DFT results

We ran r2SCAN+U on low-temperature 4H-SrMnO3 and found that its magnetic moment per atom is 0.00 μ_B/atom. We ran r2SCAN on Ce2CrN3 in Immm and found that its magnetic moment per atom is 0.00 μ_B/atom. We ran r2SCAN on Ba3Sc2Cr2As2O5 in I4/mmm and found that its magnetic moment per atom is 0.00 μ_B/atom. We ran r2SCAN on YCu3O4 in Pm-3n and found that its magnetic moment per atom is 0.00 μ_B/atom. When TlMo6O17 in P-3m1 is calculated with r2SCAN, the magnetic moment per atom is 0.00 μ_B/atom. When the bismuth tungsten oxide BiWO2 in R-3m, rhombohedral is calculated with r2SCAN+U, the magnetic moment per atom is 0.00 μ_B/atom. In experiments on Ca3CoRhO6 (R-3c), the saturation moment per atom is 0.3636 μB (in a saturating field, field-induced saturation magnetisation). We ran r2SCAN on Ca3CoRhO6 in R-3c and found that its magnetic moment per atom is 0.36 μ_B/atom. When the manganese telluride MnTe2 in P-3m1, trigonal is calculated with r2SCAN+rVV10, the magnetic moment per atom is 1.05 μ_B/atom. We ran r2SCAN on the barium manganese scandium oxide Ba4Mn3ScO12 in R-3m, rhombohedral and found that its magnetic moment per atom is 0.00 μ_B/atom. We ran r2SCAN+U on Fe3Sb4O6F6 in R3m, rhombohedral and found that its magnetic moment per atom is 0.00 μ_B/atom. Experimentally, Cr5S6 (P-31c) has a saturation moment per atom of 0.05 μB (ordered NiAs type, maximum value, in ferrimagnetic state above 158 K). When murchisite (Cr5S6) in P-31c is calculated with r2SCAN, the magnetic moment per atom is 0.31 μ_B/atom. In experiments on CrO2 (rutile, P42/mnm), the saturation moment per atom is 0.67 μB (0 K). We ran r2SCAN on CrO2 in Pnma and found that its magnetic moment per atom is 0.67 μ_B/atom. When 2H-AgNiO2 in P63/mmc, hexagonal is calculated with r2SCAN, the magnetic moment per atom is 0.25 μ_B/atom. We ran r2SCAN+rVV10 on the platinum chromium selenide Pt2CrSe6 in C2/m, monoclinic and found that its magnetic moment per atom is 0.29 μ_B/atom. When MnGeTe4 in P2/m, monoclinic is calculated with r2SCAN+rVV10, the magnetic moment per atom is 0.48 μ_B/atom. When the lanthanum manganese gallium sulfide La3MnGaS7 in P63, hexagonal is calculated with r2SCAN, the magnetic moment per atom is 0.00 μ_B/atom.